Benchmark for thortveitite-type In2Ge2O7 (C2/m)

Volume: calculated: r²SCAN+D3(BJ) 12.88 Å³/atom; SevenNet-0 (machine-learned potential) 13.47 Å³/atom; r²SCAN-L 13.11 Å³/atom; PET-OMAD-S (machine-learned potential) 13.02 Å³/atom; HSE06 12.97 Å³/atom; SCAN+rVV10 12.89 Å³/atom; revPBE 13.99 Å³/atom; HISS 12.73 Å³/atom; r2SCAN 12.98 Å³/atom; PBEsol+D3(BJ) 13.04 Å³/atom; PBEsol 13.02 Å³/atom; PBE0 12.95 Å³/atom; PBE 13.49 Å³/atom; SevenNet-l3i5 (machine-learned potential) 13.49 Å³/atom | measured: 12.54 Å³/atom (diffraction); 12.73 Å³/atom (300 K, diffraction)
Band gap: calculated: GW (G0W0@PBEsol) 4.04 eV; PBE 1.76 eV; PBEsol+D3(BJ) 1.94 eV; r²SCAN+D3(BJ) 2.70 eV; PBE0 4.53 eV; GW (G0W0@r²SCAN) 4.49 eV; mBJ 3.97 eV; optB88-vdW 1.72 eV; HSE06 3.87 eV; GW (G0W0@HSE06) 4.70 eV; LDA 1.93 eV; HSEsol 3.97 eV; MS1 2.49 eV; r²SCAN+rVV10 2.77 eV | measured: 4.43 eV